formula  space group  case  method  theoretical band gap Eg [eV]  observed
wurtzite ZnTe  P6_3mc  [1-100]–[11-20] shear strain: +5.4%  optB88-vdW  0.86  ZnTe (P63mc): band gap = 2.3 eV (nanostructure, micro-photoluminescence of single nanowires at room temperature)
Zr3NiO  Cmcm  -  optB88-vdW  0.00  -
trigonal ZrTl2F6  P-3m1  under biaxial strain of +3% in the (0001) plane, other dimensions fixed  DFT-LDA  4.78  -
monoclinic Pd4La2CaSrAs4  C2/m  -  HSE06 hybrid DFT  0.00  -